DFT results

Cd3Zn4SSe6 (#8); DFT-r2SCAN; lattice constant a: 13.68 Å; unit-cell edge length b: 4.091 Å; cell length c: 12.40 Å
wadsleyite (Mg2SiO4), As substitutional on Si, 1 in every 4 substituted; DFT-HSE06; lattice constant a: 5.696 Å; unit-cell edge length b: 11.77 Å; cell length c: 8.252 Å; mean distance between the dopant and its 4 nearest neighbours: 1.839 Å; volume change per atom: 2.965 %
ordered AlAs0.2Sb0.8 (#82), Bi substitutional on Sb, 1 in every 16 substituted; DFT-r2SCAN; lattice constant a: 9.615 Å; cell length c: 6.085 Å; mean distance between the dopant and its 4 nearest neighbours: 2.724 Å; volume change per atom: 0.422 %
Mn2CoGe (#216); DFT-r2SCAN (remark: doubtful: the run may have ended in a false, metastable or unconverged electronic or spin state); lattice constant a: 5.949 Å [expt.: a = 5.8 Å (polycrystal, powder XRD)]
Pt3SeS5, Sb substitutional on Pt (next to 6 S) in a sheet, 1 in every 9 substituted; DFT-PBEsol; lattice constant a: 3.569 Å; unit-cell edge length b: 18.53 Å; distance between the outermost atomic planes: 2.750 Å; mean distance between the dopant and its 6 nearest neighbours: 2.599 Å; relative change in area per atom: 0.314 %
ScCuHfSe4 (#74); DFT-r2SCAN; lattice constant a: 7.695 Å; unit-cell edge length b: 7.715 Å; cell length c: 10.89 Å
Sr4CaAl9 (#166), Ga substitutional on Al (site 1 of 3), Ga doping level: 11.1%; DFT-r2SCAN; lattice constant a: 5.789 Å; cell length c: 35.67 Å; mean distance between the dopant and its 6 nearest neighbours: 2.916 Å; volume change per atom: -0.738 %
Cd2Hg3ZnS6 (#156), Cl substitutional on S (site 5 of 6), 1 in every 24 substituted; DFT-r2SCAN; lattice constant a: 4.129 Å; cell length c: 20.43 Å; mean distance between the dopant and its 4 nearest neighbours: 2.850 Å; volume change per atom: 1.670 %
CaAg2Sn2 (#69); DFT-r2SCAN; lattice constant a: 6.398 Å; unit-cell edge length b: 6.415 Å; cell length c: 11.93 Å; D_calc: 6.691 g/cm³; mean NN distance: 2.912 Å; avg. distance from Sn to its 5 NNs: 2.772 Å
TaMoCo5Pt (#38), Zr substitutional on Ta, Zr doping level: 25%; DFT-PBEsol; lattice constant a: 4.150 Å; unit-cell edge length b: 5.265 Å; cell length c: 8.886 Å; mean distance between the dopant and its 12 nearest neighbours: 2.631 Å; volume change per atom: 0.744 %
delta-WC, Zr substitutional on W, 1 in every 18 substituted; DFT-r2SCAN; lattice constant a: 2.929 Å; cell length c: 2.843 Å; mean distance between the dopant and its 6 nearest neighbours: 2.286 Å; volume change per atom: 1.377 %
CaMgIn (P4/nmm); DFT-r2SCAN; lattice constant a: 4.520 Å; cell length c: 8.202 Å
MgZnSiO4 (#12), In substitutional on Si, 1 in every 4 substituted; DFT-r2SCAN; lattice constant a: 10.29 Å; unit-cell edge length b: 5.969 Å; cell length c: 5.004 Å; mean distance between the dopant and its 4 nearest neighbours: 2.068 Å; volume change per atom: 3.809 %
In2Se (P-3m1); DFT-r2SCAN; lattice constant a: 4.152 Å; cell length c: 5.536 Å; D_calc: 6.201 g/cm³; mean NN distance: 2.949 Å; shortest interatomic distance: 2.949 Å [expt.: In2Se (phase not stated): density = 6.17 g/cm³]
kesterite-type Cu2ZnSnSe4, Cl substitutional on Se, 1 in every 20 substituted; DFT-r2SCAN; lattice constant a: 5.704 Å; cell length c: 11.43 Å; mean distance between the dopant and its 4 nearest neighbours: 2.617 Å; volume change per atom: 0.602 %
coloradoite (HgTe), Sb substitutional on Hg, 1 in every 16 substituted; DFT-r2SCAN; lattice constant a: 6.623 Å; mean distance between the dopant and its 4 nearest neighbours: 2.999 Å; volume change per atom: 1.992 %